DFT results

Within HISS, the HfTi4C5(110) surface (C2/m) (8.8 Å thick layer) is found to have a N(E) within ~0.2 eV of E_F of 0.080 states/eV per atom.
Mn3GeC (I4/mcm) was studied in MACE-MPA-0 (machine-learned potential), where its volume per atom equals 11.2 Å³/atom. Experimentally, Mn3GeC (I4/mcm) has a volume of 11.68 Å³/atom (diffraction).
Within r2SCAN, a Bi substitutional on Se (Bi_Se) (site 2 of 3) in Cd6S2Se3Te (Cm) (substituted fraction x = 1/9) is found to have a substitution energy E_sub of 2.58 eV.
A neutral C vacancy (V_C) (site 3 of 3) in Ge7Si2C3 (Cm) (36-atom supercell, referenced to the pure elements) was studied in PET-OMAD-S (machine-learned potential), where its defect formation energy equals -0.75 eV.
A Co substitutional on Ni (Co_Ni) in Ni2GaSi (P4/mmm) (substituted fraction x = 1/16) was studied in MACE-MPA-0 (machine-learned potential), where its substitution energy E_sub equals -0.10 eV.
Within HSE06+D3(BJ), Eu3Bi2S4F4 (I4/mmm) is found to have a calculated band gap of 0.00 eV.
CoPt3 (Pm-3m) was studied in HSE06, where its N(E) within ~0.4 eV of E_F equals 0.521 states/eV per atom, its DOS spin polarization near E_F equals 0.90 % and its largest on-site spin moment equals 2.458 μ_B. Experimentally, CoPt3 (Pm-3m) has an ordered moment of 1.64 μB (L1_2 ordered, for Co, bulk, chemically ordered, polarized neutron scattering).
Within PBEsol, a (11-20) slab of CaLa2P (thickness ≈ 8 Å, indices referred to the ordered cell, Sr substituted for the outermost Ca) is found to have a WF of 2.72 eV.
A neutral Br antisite on the Sn site (Br_Sn) in Na2MnSnBr6 (R3) (40 atoms per supercell) was studied in r2SCAN (remark: doubtful), where its total magnetic moment per cell equals 17 μ_B and its largest on-site spin moment equals 4.547 μ_B.
Within HSE06, a neutral Zr vacancy (V_Zr) (14-fold site) in Zr3ZnN (Cmcm) (30-atom supercell, referenced to the pure elements) (remark: doubtful: it includes the strain energy of another functional's geometry) is found to have a defect formation energy of 3.86 eV.
Within PBEsol, Ru2Co3Ni (P3m1) is found to have a volume per atom of 11.6 Å³/atom.
A neutral Ca antisite on the Fe site (Ca_Fe) in double perovskite Ca2FeOsO6 (40 atoms per supercell) was studied in r2SCAN (remark: doubtful: the moment doesn't fit the electron count, so bands are partly filled on this k-mesh), where its calculated energy separation between the highest filled and lowest empty states equals 0.000 eV.